Computed values

Q: What does HSE06 give for F6Ge2Ni (space group P-3, trigonal)?
A: The calculated bandgap energy is 4.89 eV.

Task: estimate the M06-HF result for MgZn3S4 (space group P-43m).
Answer: calculated bandgap energy 8.44 eV
Experiment gives Zn0.75Mg0.25S (alloy, P63mc) a band gap of 3.95 eV (film, 300 K, optical transmission).

Task: estimate the HISS result for Ag3AsS2Te2 (space group C2, monoclinic).
Answer: calculated bandgap energy 1.38 eV

Task: estimate the LAK result for Ag2Zn (space group I4/mmm, tetragonal) ((100) plane strained biaxially by -1.2%).
Answer: calculated bandgap energy 0.00 eV